crystal  symmetry  functional  remark  formation enthalpy [eV/atom]  measured
GeSb2S2Te2  R3m  vdW-DF3-opt1  -  -0.22  -
monoclinic MgPb3Sn2Te6  C2/m  r2SCAN+rVV10  doubtful: it includes the strain energy of another functional's geometry  -0.49  -
D019 MoCo3  -  RPA@PBEsol  doubtful: it includes the strain energy of another functional's geometry  0.03  formation enthalpy = -21.2 kJ/mol (298 K, solid-electrolyte emf data)
cubic ScAuZnAl  F-43m  TM  -  -0.49  -
cubic SrMg3Ge2  Pn-3m  DFT (r2SCAN)  -  -0.24  -
hexagonal YNiAs  P63/mmc  WC  -  -1.12  -
triclinic ordered Zn1.5Cd0.5AlPN4  P1  hybrid DFT (HSE06)  -  -0.65  -
tetragonal LiYTe2  P4/mmm  PET-MAD-S 1.6 (machine-learned potential)  -  -1.46  -